First-principles data

## Co$_8$CuNbTi$_2$ (Pmm2), under biaxial strain of +1% in the (001) plane
DFT (r2SCAN) results
average volume per atom: 11.9 Å³/atom

## ordered Ga$_{0.75}$Al$_{0.25}$P$_{0.25}$Sb$_{0.75}$ (P3m1), same cell size and shape as Ga$_3$AlAsSb$_3$
DFT-PBE results
mean nearest-neighbour distance: 2.597 Å
⟨d$_{NN}$⟩ (P site, 4-fold coordination): 2.542 Å

## ordered TiSi$_{0.5}$Ge$_{0.5}$ (Immm)
DFT (r2SCAN) results
calculated E$_{gap}$: 0.00 eV

## MnNiSb (I-4m2)
DFT (LDA) results
remark: not the ground state
average volume per atom: 15.9 Å³/atom
observed: MnNiSb (F-43m): volume = 17.35 Å³/atom (diffraction)

## O$_6$Si$_2$Ti (C2), +1.6% uniaxial strain parallel to [010]
HSEsol results
calculated E$_{gap}$: 6.06 eV

## C$_3$GePb$_4$ (P-4m2), (001) biaxial strain, ε$_∥$ = +2%, ε$_⊥$ = 0
DFT (r2SCAN) results
remark: doubtful
strain energy: 7.925 meV per atom

## Cl$_6$LiNb (R-3)
SevenNet-l3i5 (machine-learned potential) results
E$_{form}$: -1.39 eV/atom

## MoO$_5$W (I4mm)
DFT (LDA) results
remark: doubtful: it includes the strain energy of another functional's geometry
E$_{form}$: -2.18 eV/atom